{"formula": "Ga3BN3P", "sg": "P3m1", "xc": "HISS", "calculated smallest direct gap [eV]": 2.083}
{"formula": "tetragonal Li1 Sb1 Sr1", "sg": "P4/nmm, tetragonal", "case": "on the lattice of LiBaSb", "xc": "DFT (PBEsol)", "calculated smallest direct gap [eV]": 0.834}
{"formula": "Pb2SeTe", "sg": "P4/nmm", "case": "+2.4% biaxial strain in the (001) plane", "xc": "r2SCAN+rVV10", "calculated smallest direct gap [eV]": 0.759, "experiment": "unstrained PbSe0.5Te0.5 (alloy, Fm-3m): band gap 0.3 eV (300 K, optical gap)"}
{"formula": "delafossite CuInO2", "case": "+1.5% uniaxial strain along [11-20], other dimensions held", "xc": "TPSS", "calculated smallest direct gap [eV]": 0.824}
{"formula": "cubic H6 Pd1 Rb2", "sg": "Fm-3m, cubic", "case": "+1.6% uniaxial strain along [110], other dimensions held", "xc": "DFT-LDA", "calculated smallest direct gap [eV]": 3.217}
{"formula": "rhombohedral Al4 P3 Sb1", "sg": "R3m, rhombohedral", "case": "+1.2% uniaxial strain along [0001]", "xc": "r2SCAN meta-GGA", "calculated smallest direct gap [eV]": 1.104}
{"formula": "triclinic Au1 Cs1 O8 Se2", "sg": "P-1, triclinic", "xc": "PBE0", "calculated smallest direct gap [eV]": 4.603}
{"formula": "monoclinic Ag1 Ga1 S3 Zn1", "sg": "Cm, monoclinic", "xc": "HSE06 hybrid DFT", "calculated smallest direct gap [eV]": 1.931}
{"formula": "tetragonal Ac1 Cs1 F4", "sg": "P4/mmm, tetragonal", "xc": "HSEsol", "calculated smallest direct gap [eV]": 8.175}
{"formula": "trigonal Br6 Cd1 Sr2", "sg": "P-31m, trigonal", "case": "at 1.5 GPa", "xc": "DFT-LDA", "calculated smallest direct gap [eV]": 2.756}
{"formula": "tetragonal Ac1 Ag1 H1 P1", "sg": "P4/nmm, tetragonal", "case": "+1.2% shear strain between [100] and [001]", "xc": "HSE06 hybrid DFT", "calculated smallest direct gap [eV]": 0.607}
{"formula": "trigonal Hg1 Pb2 Te6 Zn3", "sg": "P3m1, trigonal", "xc": "MS0", "calculated smallest direct gap [eV]": 0.467}
{"formula": "monoclinic Br4 Cs1 K2 Rb1", "sg": "P2/m, monoclinic", "case": "on the lattice of CsRbK2Cl4", "xc": "AM05", "calculated smallest direct gap [eV]": 4.661}
{"formula": "monoclinic Cd2 Cs1 K1 Po2 S1", "sg": "Cm, monoclinic", "xc": "HSE06 hybrid DFT", "calculated smallest direct gap [eV]": 1.672}
{"formula": "monoclinic In1 Lu1 Nb2 O8", "sg": "Cm, monoclinic", "xc": "HSE06 hybrid DFT", "calculated smallest direct gap [eV]": 5.559}
{"formula": "monoclinic Nb1 O4 Sc1", "sg": "C2/m, monoclinic", "case": "+2.4% biaxial strain in the (001) plane, other dimensions held", "xc": "GW (G₀W₀@PBEsol)", "calculated smallest direct gap [eV]": 5.535, "experiment": "Nb1 O4 Sc1 (P2/c): optical gap 4.8 eV (from a fit with excitons, not a Tauc plot, at room temperature, by diffuse reflectance, on a powder)"}